Task: estimate the Boltzmann equation in r²SCAN result for LiNbO2 (P63/mmc).
Answer: wave-like tunneling fraction of the lattice thermal conductivity at 300 K from the Boltzmann transport equation with r2SCAN 0.77 %, max/min LTC anisotropy at 300 K (DFT-r2SCAN + BTE) 5.17, smallest eigenvalue of the κL tensor at 300 K (r2SCAN-BTE) 5.32 W m-1 K-1, average relative linewidth ⟨Γ/ω⟩ at 300 K from the r2SCAN phonon Boltzmann equation 1.57 % and lattice thermal conductivity (κxx + κyy + κzz)/3 at 300 K in r2SCAN 20.12 W m-1 K-1

Q: What does Boltzmann equation in r²SCAN give for MgGa2GeN4 (I-42m, No. 121)?
A: The wave-like tunneling fraction of the lattice thermal conductivity at 300 K from the Boltzmann transport equation with r2SCAN is 0.14 %, the max/min LTC anisotropy at 300 K (DFT-r2SCAN + BTE) is 1.01, the smallest eigenvalue of the κL tensor at 300 K (r2SCAN-BTE) is 89.07 W m-1 K-1, the average relative linewidth ⟨Γ/ω⟩ at 300 K from the r2SCAN phonon Boltzmann equation is 0.41 % and the lattice thermal conductivity (κxx + κyy + κzz)/3 at 300 K in r2SCAN is 89.2 W m-1 K-1.

Task: estimate the Boltzmann equation in r²SCAN+rVV10 result for pyrite-type MgTe2 (Pa-3, No. 205).
Answer: wave-like tunneling fraction of the lattice thermal conductivity at 300 K from the Boltzmann transport equation with r2SCAN 2.22 %, max/min LTC anisotropy at 300 K (DFT-r2SCAN + BTE) 1.00, smallest eigenvalue of the κL tensor at 300 K (r2SCAN-BTE) 4.39 W m-1 K-1, average relative linewidth ⟨Γ/ω⟩ at 300 K from the r2SCAN phonon Boltzmann equation 1.38 % and isotropically averaged lattice contribution to the thermal conductivity at 300 K (vdW-corrected r2SCAN) 4.39 W m-1 K-1

Task: estimate the Boltzmann equation in r²SCAN result for RbCuHfSe3 (P21/m, No. 11).
Answer: wave-like tunneling fraction of the lattice thermal conductivity at 300 K from the Boltzmann transport equation with r2SCAN 8.35 %, max/min LTC anisotropy at 300 K (DFT-r2SCAN + BTE) 3.90, smallest eigenvalue of the κL tensor at 300 K (r2SCAN-BTE) 0.58 W m-1 K-1, average relative linewidth ⟨Γ/ω⟩ at 300 K from the r2SCAN phonon Boltzmann equation 3.13 % and average κL at 300 K (BTE, r2SCAN) 1.39 W m-1 K-1

Task: estimate the Boltzmann equation in r²SCAN result for double perovskite Ca2ScSbO6.
Answer: wave-like tunneling fraction of the lattice thermal conductivity at 300 K from the Boltzmann transport equation with r2SCAN 7.72 %, max/min LTC anisotropy at 300 K (DFT-r2SCAN + BTE) 1.10, smallest eigenvalue of the κL tensor at 300 K (r2SCAN-BTE) 6.70 W m-1 K-1, average relative linewidth ⟨Γ/ω⟩ at 300 K from the r2SCAN phonon Boltzmann equation 1.80 % and lattice thermal conductivity (κxx + κyy + κzz)/3 at 300 K in r2SCAN 6.96 W m-1 K-1

Task: estimate the Boltzmann equation in r²SCAN+rVV10 result for KSnAs (P63mc).
Answer: wave-like tunneling fraction of the lattice thermal conductivity at 300 K from the Boltzmann transport equation with r2SCAN 2.04 %, max/min LTC anisotropy at 300 K (DFT-r2SCAN + BTE) 1.85, smallest eigenvalue of the κL tensor at 300 K (r2SCAN-BTE) 2.19 W m-1 K-1, average relative linewidth ⟨Γ/ω⟩ at 300 K from the r2SCAN phonon Boltzmann equation 1.50 % and isotropically averaged lattice contribution to the thermal conductivity at 300 K (vdW-corrected r2SCAN) 3.4 W m-1 K-1

Q: What does Boltzmann equation in r²SCAN give for BaThN2 (P63/mmc)?
A: The wave-like tunneling fraction of the lattice thermal conductivity at 300 K from the Boltzmann transport equation with r2SCAN is 6.00 %, the max/min LTC anisotropy at 300 K (DFT-r2SCAN + BTE) is 1.23, the smallest eigenvalue of the κL tensor at 300 K (r2SCAN-BTE) is 3.86 W m-1 K-1, the r2SCAN average phonon linewidth-to-frequency ratio at 300 K is 4.2 % and the lattice thermal conductivity (κxx + κyy + κzz)/3 at 300 K in r2SCAN is 4.44 W m-1 K-1.

Q: What does Boltzmann equation in r²SCAN give for CdBe3Te4 (P-43m, No. 215)?
A: The wave-like tunneling fraction of the lattice thermal conductivity at 300 K from the Boltzmann transport equation with r2SCAN is 0.97 %, the max/min LTC anisotropy at 300 K (DFT-r2SCAN + BTE) is 1.00, the smallest eigenvalue of the κL tensor at 300 K (r2SCAN-BTE) is 11.05 W m-1 K-1, the average relative linewidth ⟨Γ/ω⟩ at 300 K from the r2SCAN phonon Boltzmann equation is 0.88 % and the lattice thermal conductivity (κxx + κyy + κzz)/3 at 300 K in r2SCAN is 11.0 W m-1 K-1.

Q: What does Boltzmann equation in r²SCAN give for MgGe(BO3)2 (R-3, No. 148)?
A: The wave-like tunneling fraction of the lattice thermal conductivity at 300 K from the Boltzmann transport equation with r2SCAN is 1.50 %, the max/min LTC anisotropy at 300 K (DFT-r2SCAN + BTE) is 1.70, the smallest eigenvalue of the κL tensor at 300 K (r2SCAN-BTE) is 13.15 W m-1 K-1, the average relative linewidth ⟨Γ/ω⟩ at 300 K from the r2SCAN phonon Boltzmann equation is 0.74 % and the lattice thermal conductivity (κxx + κyy + κzz)/3 at 300 K in r2SCAN is 19.25 W m-1 K-1.

Q: What does Boltzmann equation in r²SCAN give for Cr4SiS8 (F-43m, No. 216)?
A: The wave-like tunneling fraction of the lattice thermal conductivity at 300 K from the Boltzmann transport equation with r2SCAN is 1.03 % and the average relative linewidth ⟨Γ/ω⟩ at 300 K from the r2SCAN phonon Boltzmann equation is 0.71 %.

Q: What does Boltzmann equation in r²SCAN give for Ruddlesden-Popper Ba2SnO4?
A: The wave-like tunneling fraction of the lattice thermal conductivity at 300 K from the Boltzmann transport equation with r2SCAN is 3.49 %, the max/min LTC anisotropy at 300 K (DFT-r2SCAN + BTE) is 1.34, the smallest eigenvalue of the κL tensor at 300 K (r2SCAN-BTE) is 4.99 W m-1 K-1, the average relative linewidth ⟨Γ/ω⟩ at 300 K from the r2SCAN phonon Boltzmann equation is 2.32 % and the lattice thermal conductivity (κxx + κyy + κzz)/3 at 300 K in r2SCAN is 6.12 W m-1 K-1.

Q: What does Boltzmann equation in r²SCAN+rVV10 give for chalcopyrite CdSiP2?
A: The wave-like tunneling fraction of the lattice thermal conductivity at 300 K from the Boltzmann transport equation with r2SCAN is 0.74 %, the max/min LTC anisotropy at 300 K (DFT-r2SCAN + BTE) is 1.09, the smallest eigenvalue of the κL tensor at 300 K (r2SCAN-BTE) is 12.09 W m-1 K-1, the average relative linewidth ⟨Γ/ω⟩ at 300 K from the r2SCAN phonon Boltzmann equation is 0.82 % and the average κL at 300 K (BTE, r2SCAN) is 12.83 W m-1 K-1.
In the lab, it shows a thermal conductivity of 13.6 W/(m K) (295 K).